DFT results

Rb$_3$Nd(BO$_3$)$_2$ in P$\bar{3}$m1, trigonal
functional: r2SCAN
hole mass (in the ab plane): 1.8 m_e

AuAlBi in P4/nmm, tetragonal
functional: r2SCAN
width of hyperbolic range: 0.00 eV
mean interband ε2 from 800 to 2500 nm: 47

ZrHg in P4/mmm
functional: r2SCAN
volume: 21 Å³/atom
observed: volume 20.65 Å³/atom (diffraction)

LiTb5Sn3 in P63/mcm
functional: r2SCAN
reflectance (450 nm): 42 %
reflectance (550 nm): 46 %
reflectance (633 nm): 49 %
reflectance (650 nm): 49 %